Computed values

Formula & Symmetry & Case & Functional & Result & experiment \\
\hline
HgSbSeS2 & - & two-dimensional structure & HSE06@PBE & E_vac − E_CBM 4.52 eV & - \\
Au3TaSe2Te2 & #35 & - & MS2 & calculated energy gap 0.83 eV & - \\
MgZnPI & - & two-dimensional structure, uniaxially strained in-plane by +3%, normal to a shortest lattice vector, remaining dimensions unchanged & MACE-MPA-0+D3(BJ) (machine-learned potential) & E(ε) − E(0) 4.754 meV per atom; uniaxial stress (tension positive) 1.425 N/m & - \\
TlF & Pm-3m & - & vdW-DF-cx & calculated minimum direct energy gap 1.616 eV & - \\
L21 Co2FeAl & - & uniaxially strained by +1.5% along [001], zero transverse strain & WC & net spin moment 1.25 μ_B/atom & unstrained Co2FeAl (Fm-3m): saturation moment per atom 1.317 μB \\
Ti4CrN5 & #166 & at 12 gigapascals & MACE-MPA-0 (machine-learned potential) & volume 8.9 Å^3/atom & - \\
MoVS2Se2 & #187 & under biaxial strain of +2.4% in the (0001) plane & LDA & DOS near EF (about ±0.2 eV) 0.557 states/eV per atom; max. atomic spin moment ms 0.007 μB; spin polarization near the Fermi level -16.34 % & - \\
GaAlO3 & Pmn21 & - & LDA & conduction-band effective mass 0.39 m0 & - \\